First-principles data

crystal & space group & theory & result & lab value \\
\hline
Cu$_{2}$InAlSe$_{4}$ & I$\bar{4}$ & r2SCAN & degree of cancellation of the positive thermal expansivity contribution by negative-γ phonon modes at T = 300 K (r2SCAN meta-GGA) 12 %; orientationally averaged coefficient of linear thermal expansion α$_{L}$ at 300 K from fully quasiharmonic r²SCAN calculations 9.6 ppm/°C; maximum coefficient of linear thermal expansion in any direction at 300 K (r2SCAN) 9.8 ppm/°C; lowest linear thermal expansion coefficient in any direction at 300 K (r2SCAN) 7.6 ppm/°C; minimum axial CTE at 300 K (r2SCAN) 7.6 ppm/°C & - \\
VSiO3 & C2/c & r2SCAN & degree of cancellation of the positive thermal expansivity contribution by negative-γ phonon modes at T = 300 K (r2SCAN meta-GGA) 0.00 %; orientationally averaged coefficient of linear thermal expansion α$_{L}$ at 300 K from fully quasiharmonic r²SCAN calculations 5.6 ppm/°C; isochoric thermal pressure coefficient γ$_{V}$ over the range 300 to 1000 K from r²SCAN 2.96 MPa/K & - \\
MgZr$_{2}$O$_{5}$ & Cmcm & r2SCAN & degree of cancellation of the positive thermal expansivity contribution by negative-γ phonon modes at T = 300 K (r2SCAN meta-GGA) 6 %; orientationally averaged coefficient of linear thermal expansion α$_{L}$ at 300 K from fully quasiharmonic r²SCAN calculations 6.1 ppm/°C; maximum coefficient of linear thermal expansion in any direction at 300 K (r2SCAN) 8.5 ppm/°C; lowest linear thermal expansion coefficient in any direction at 300 K (r2SCAN) 4.4 ppm/°C; minimum axial CTE at 300 K (r2SCAN) 4.4 ppm/°C; spread of the three axial thermal expansion coefficients at 300 K (r2SCAN) 4.03 ppm/°C & - \\
rock-salt LaP & Fm-3m & r2SCAN & degree of cancellation of the positive thermal expansivity contribution by negative-γ phonon modes at T = 300 K (r2SCAN meta-GGA) 0.00 %; orientationally averaged coefficient of linear thermal expansion α$_{L}$ at 300 K from fully quasiharmonic r²SCAN calculations 9.2 ppm/°C & - \\
LiNb3O8 & P21/c & r2SCAN & degree of cancellation of the positive thermal expansivity contribution by negative-γ phonon modes at T = 300 K (r2SCAN meta-GGA) 0.00 %; orientationally averaged coefficient of linear thermal expansion α$_{L}$ at 300 K from fully quasiharmonic r²SCAN calculations 10.6 ppm/°C; relaxation strength for thermoelastic damping (TED) at 300 K from r2SCAN 10.29 parts per thousand & - \\
B8 BaO & - & r2SCAN & degree of cancellation of the positive thermal expansivity contribution by negative-γ phonon modes at T = 300 K (r2SCAN meta-GGA) 0.00 %; orientationally averaged coefficient of linear thermal expansion α$_{L}$ at 300 K from fully quasiharmonic r²SCAN calculations 17.6 ppm/°C; isochoric thermal pressure coefficient γ$_{V}$ over the range 300 to 1000 K from r²SCAN 3.64 MPa/K & BaO (cubic, Fm-3m): linear thermal expansion coefficient 17.8 10⁻⁶/K \\
Ti$_{2}$Pt & I4/mmm & r2SCAN & degree of cancellation of the positive thermal expansivity contribution by negative-γ phonon modes at T = 300 K (r2SCAN meta-GGA) 0.00 %; orientationally averaged coefficient of linear thermal expansion α$_{L}$ at 300 K from fully quasiharmonic r²SCAN calculations 10.6 ppm/°C; absolute difference between the r2SCAN mean linear thermal expansion coefficient at 300 K and 21 × 10⁻⁶/K 11.0 ppm/°C & - \\
Ca3ZnAl4O10 & Pca21 & r2SCAN & degree of cancellation of the positive thermal expansivity contribution by negative-γ phonon modes at T = 300 K (r2SCAN meta-GGA) 0.00 %; orientationally averaged coefficient of linear thermal expansion α$_{L}$ at 300 K from fully quasiharmonic r²SCAN calculations 7.7 ppm/°C; r2SCAN mismatch in average coefficient of linear thermal expansion over 300–1000 K against a target of 5 × 10⁻⁶/K 4.07 ppm/°C & - \\
MAX-phase Ti$_{2}$GeC & - & r2SCAN & degree of cancellation of the positive thermal expansivity contribution by negative-γ phonon modes at T = 300 K (r2SCAN meta-GGA) 0.00 %; orientationally averaged coefficient of linear thermal expansion α$_{L}$ at 300 K from fully quasiharmonic r²SCAN calculations 8.4 ppm/°C & linear thermal expansion coefficient 10.3 10⁻⁶/K (211 MAX phase, along a, high-temperature diffraction) \\
CuHg$_{2}$AlS$_{4}$ & I$\bar{4}$ & r2SCAN & degree of cancellation of the positive thermal expansivity contribution by negative-γ phonon modes at T = 300 K (r2SCAN meta-GGA) 12 %; orientationally averaged coefficient of linear thermal expansion α$_{L}$ at 300 K from fully quasiharmonic r²SCAN calculations 7.9 ppm/°C & - \\
NaTa3O8 & P21/c & r2SCAN & degree of cancellation of the positive thermal expansivity contribution by negative-γ phonon modes at T = 300 K (r2SCAN meta-GGA) 1 %; orientationally averaged coefficient of linear thermal expansion α$_{L}$ at 300 K from fully quasiharmonic r²SCAN calculations 6.5 ppm/°C; relaxation strength for thermoelastic damping (TED) at 300 K from r2SCAN 5.11 parts per thousand & - \\
BaRh$_{5}$P$_{2}$ & Immm & r2SCAN & degree of cancellation of the positive thermal expansivity contribution by negative-γ phonon modes at T = 300 K (r2SCAN meta-GGA) 0.00 %; orientationally averaged coefficient of linear thermal expansion α$_{L}$ at 300 K from fully quasiharmonic r²SCAN calculations 11.8 ppm/°C; thermal stress coefficient on Si (CTE from r2SCAN) 1.97 MPa/K & - \\
Ba$_{3}$Nb$_{16}$O$_{23}$ & Cmmm & r2SCAN & degree of cancellation of the positive thermal expansivity contribution by negative-γ phonon modes at T = 300 K (r2SCAN meta-GGA) 0.00 %; orientationally averaged coefficient of linear thermal expansion α$_{L}$ at 300 K from fully quasiharmonic r²SCAN calculations 7.0 ppm/°C; isochoric thermal pressure coefficient γ$_{V}$ over the range 300 to 1000 K from r²SCAN 4.39 MPa/K & - \\
NaGe$_{3}$P$_{3}$ & Pmc2$_{1}$ & r2SCAN & degree of cancellation of the positive thermal expansivity contribution by negative-γ phonon modes at T = 300 K (r2SCAN meta-GGA) 0.00 %; orientationally averaged coefficient of linear thermal expansion α$_{L}$ at 300 K from fully quasiharmonic r²SCAN calculations 15.3 ppm/°C; maximum coefficient of linear thermal expansion in any direction at 300 K (r2SCAN) 19.8 ppm/°C; lowest linear thermal expansion coefficient in any direction at 300 K (r2SCAN) 6.9 ppm/°C; minimum axial CTE at 300 K (r2SCAN) 6.9 ppm/°C & - \\
Fe$_{3}$Al & Fm$\bar{3}$m & r2SCAN & degree of cancellation of the positive thermal expansivity contribution by negative-γ phonon modes at T = 300 K (r2SCAN meta-GGA) 0.00 %; orientationally averaged coefficient of linear thermal expansion α$_{L}$ at 300 K from fully quasiharmonic r²SCAN calculations 13.2 ppm/°C & linear thermal expansion coefficient 11.5 10⁻⁶/K (DO3, nominal Fe3Al, alloy listed with about 2.5 wt% Cr and 1 wt% Nb) \\
scheelite-type ZrGeO$_{4}$ & - & r2SCAN & degree of cancellation of the positive thermal expansivity contribution by negative-γ phonon modes at T = 300 K (r2SCAN meta-GGA) 2 %; orientationally averaged coefficient of linear thermal expansion α$_{L}$ at 300 K from fully quasiharmonic r²SCAN calculations 4.9 ppm/°C; maximum coefficient of linear thermal expansion in any direction at 300 K (r2SCAN) 7.4 ppm/°C; lowest linear thermal expansion coefficient in any direction at 300 K (r2SCAN) 3.5 ppm/°C; minimum axial CTE at 300 K (r2SCAN) 3.5 ppm/°C; spread of the three axial thermal expansion coefficients at 300 K (r2SCAN) 3.85 ppm/°C & - \\
YNi5B2 & Immm & r2SCAN & degree of cancellation of the positive thermal expansivity contribution by negative-γ phonon modes at T = 300 K (r2SCAN meta-GGA) 0.00 %; orientationally averaged coefficient of linear thermal expansion α$_{L}$ at 300 K from fully quasiharmonic r²SCAN calculations 10.7 ppm/°C & - \\
Rh3CdB & Pm-3m & r2SCAN & degree of cancellation of the positive thermal expansivity contribution by negative-γ phonon modes at T = 300 K (r2SCAN meta-GGA) 0.00 %; orientationally averaged coefficient of linear thermal expansion α$_{L}$ at 300 K from fully quasiharmonic r²SCAN calculations 10.2 ppm/°C; thermal stress coefficient on Si (CTE from r2SCAN) 2.43 MPa/K & - \\
ordered ZrSn$_{0.25}$Si$_{0.75}$ & P2$_{1}$/m & r2SCAN & degree of cancellation of the positive thermal expansivity contribution by negative-γ phonon modes at T = 300 K (r2SCAN meta-GGA) 0.00 %; orientationally averaged coefficient of linear thermal expansion α$_{L}$ at 300 K from fully quasiharmonic r²SCAN calculations 8.6 ppm/°C & - \\
chalcopyrite CuAlS2 & I-42d & r2SCAN & degree of cancellation of the positive thermal expansivity contribution by negative-γ phonon modes at T = 300 K (r2SCAN meta-GGA) 1 %; orientationally averaged coefficient of linear thermal expansion α$_{L}$ at 300 K from fully quasiharmonic r²SCAN calculations 8.6 ppm/°C & - \\
two-layer pseudowollastonite (CaSiO$_{3}$) & - & r2SCAN & degree of cancellation of the positive thermal expansivity contribution by negative-γ phonon modes at T = 300 K (r2SCAN meta-GGA) 0.00 %; orientationally averaged coefficient of linear thermal expansion α$_{L}$ at 300 K from fully quasiharmonic r²SCAN calculations 14.0 ppm/°C; product of the modulus of elasticity E and the squared mean coefficient of linear thermal expansion at 300 K from r²SCAN 21.3 J/(m³ K²) & linear thermal expansion coefficient 11.2 10⁻⁶/K (α, 298 to 973 K, mean over a temperature range) \\
KNb$_{3}$O$_{8}$ & P2$_{1}$/c & r2SCAN & degree of cancellation of the positive thermal expansivity contribution by negative-γ phonon modes at T = 300 K (r2SCAN meta-GGA) 3 %; orientationally averaged coefficient of linear thermal expansion α$_{L}$ at 300 K from fully quasiharmonic r²SCAN calculations 9.9 ppm/°C; relaxation strength for thermoelastic damping (TED) at 300 K from r2SCAN 6.90 parts per thousand & - \\
chalcopyrite-type ZnSnP$_{2}$ & - & r2SCAN & degree of cancellation of the positive thermal expansivity contribution by negative-γ phonon modes at T = 300 K (r2SCAN meta-GGA) 8 %; orientationally averaged coefficient of linear thermal expansion α$_{L}$ at 300 K from fully quasiharmonic r²SCAN calculations 6.4 ppm/°C; maximum coefficient of linear thermal expansion in any direction at 300 K (r2SCAN) 6.4 ppm/°C; lowest linear thermal expansion coefficient in any direction at 300 K (r2SCAN) 6.1 ppm/°C; minimum axial CTE at 300 K (r2SCAN) 6.1 ppm/°C & - \\
ordered TiGe$_{0.25}$Si$_{0.75}$ & P2$_{1}$/m & r2SCAN & degree of cancellation of the positive thermal expansivity contribution by negative-γ phonon modes at T = 300 K (r2SCAN meta-GGA) 0.00 %; orientationally averaged coefficient of linear thermal expansion α$_{L}$ at 300 K from fully quasiharmonic r²SCAN calculations 8.8 ppm/°C & - \\
Fe$_{3}$Ni$_{2}$ & P4/mmm & r2SCAN & degree of cancellation of the positive thermal expansivity contribution by negative-γ phonon modes at T = 300 K (r2SCAN meta-GGA) 0.00 %; orientationally averaged coefficient of linear thermal expansion α$_{L}$ at 300 K from fully quasiharmonic r²SCAN calculations 13.9 ppm/°C; absolute difference between the r2SCAN mean linear thermal expansion coefficient at 300 K and 21 × 10⁻⁶/K 8.1 ppm/°C & - \\
epsilon-FeSi & - & r2SCAN & degree of cancellation of the positive thermal expansivity contribution by negative-γ phonon modes at T = 300 K (r2SCAN meta-GGA) 0.00 %; orientationally averaged coefficient of linear thermal expansion α$_{L}$ at 300 K from fully quasiharmonic r²SCAN calculations 8.7 ppm/°C & linear thermal expansion coefficient 13 10⁻⁶/K (298 K) \\
ziesite (Cu$_{2}$V$_{2}$O$_{7}$) & - & r2SCAN & degree of cancellation of the positive thermal expansivity contribution by negative-γ phonon modes at T = 300 K (r2SCAN meta-GGA) 47 %; orientationally averaged coefficient of linear thermal expansion α$_{L}$ at 300 K from fully quasiharmonic r²SCAN calculations 3.0 ppm/°C; isochoric thermal pressure coefficient γ$_{V}$ over the range 300 to 1000 K from r²SCAN 0.78 MPa/K & linear thermal expansion coefficient -3.7 10⁻⁶/K (295 to 723 K, high-temperature X-ray diffraction) \\
SrRh$_{5}$P$_{2}$ & Immm & r2SCAN & degree of cancellation of the positive thermal expansivity contribution by negative-γ phonon modes at T = 300 K (r2SCAN meta-GGA) 0.00 %; orientationally averaged coefficient of linear thermal expansion α$_{L}$ at 300 K from fully quasiharmonic r²SCAN calculations 12.0 ppm/°C; thermal stress coefficient on Si (CTE from r2SCAN) 2.13 MPa/K & - \\
Sc$_{2}$InAl$_{2}$ & P4/mbm & r2SCAN & degree of cancellation of the positive thermal expansivity contribution by negative-γ phonon modes at T = 300 K (r2SCAN meta-GGA) 0.00 %; orientationally averaged coefficient of linear thermal expansion α$_{L}$ at 300 K from fully quasiharmonic r²SCAN calculations 13.4 ppm/°C & - \\
FePt$_{5}$ & Cmmm & r2SCAN & degree of cancellation of the positive thermal expansivity contribution by negative-γ phonon modes at T = 300 K (r2SCAN meta-GGA) 0.00 %; orientationally averaged coefficient of linear thermal expansion α$_{L}$ at 300 K from fully quasiharmonic r²SCAN calculations 10.2 ppm/°C; product of the modulus of elasticity E and the squared mean coefficient of linear thermal expansion at 300 K from r²SCAN 21.9 J/(m³ K²) & - \\
MgHgSi$_{2}$As$_{4}$ & I$\bar{4}$ & r2SCAN & degree of cancellation of the positive thermal expansivity contribution by negative-γ phonon modes at T = 300 K (r2SCAN meta-GGA) 10 %; orientationally averaged coefficient of linear thermal expansion α$_{L}$ at 300 K from fully quasiharmonic r²SCAN calculations 6.1 ppm/°C; maximum coefficient of linear thermal expansion in any direction at 300 K (r2SCAN) 8.9 ppm/°C; lowest linear thermal expansion coefficient in any direction at 300 K (r2SCAN) 0.1 ppm/°C; minimum axial CTE at 300 K (r2SCAN) 0.1 ppm/°C & - \\
LiTa$_{3}$B$_{8}$ & P6/mmm & r2SCAN & degree of cancellation of the positive thermal expansivity contribution by negative-γ phonon modes at T = 300 K (r2SCAN meta-GGA) 0.00 %; orientationally averaged coefficient of linear thermal expansion α$_{L}$ at 300 K from fully quasiharmonic r²SCAN calculations 7.9 ppm/°C & - \\